MACE-MPA-0 (machine-learned potential) predicts that the TaNbO5(010) surface [P21/m, #11] (5.8 Å thick film) has a surface energy σ of 0.58 J/m^2.
vdW-DF-cx gives AlB2-type MnB2 [P6/mmm] an electronic density of states near the Fermi level (within about 0.4 eV) of 0.273 states/eV per atom and a largest single-site spin moment (m_max) of 2.146 μ_B. In the lab, it shows an ordered moment of 2.6 μB (powder, for Mn, neutron diffraction).
LDA predicts that LiPd2Sn [Fm-3m, #225] has an electronic density of states near the Fermi level (within about 0.4 eV) of 0.416 states/eV per atom.
MACE-MPA-0 (machine-learned potential) gives Pd3Pt2NiGe3 [Pm, #6] an average volume per atom of 15.0 Å^3/atom.
PET-OMat-S+D3(BJ) (machine-learned potential) gives ordered Hf0.5Zr0.5SnS2Se2 [C2/m, #12] an average volume per atom of 23.8 Å^3/atom.
EAM (force field) gives the (100) surface of theta-Al2Cu [I4/mcm] (12.0 Å film) a surface energy σ of 1.31 J/m^2.
PBE+D3(BJ) predicts that TaMoS2Se2 [P3m1, #156] has a lattice constant a of 3.289 Å and a c-axis length of 12.31 Å.
SevenNet-l3i5 (machine-learned potential) predicts that In2NP [R3m, #160] has an average volume per atom of 20.5 Å^3/atom.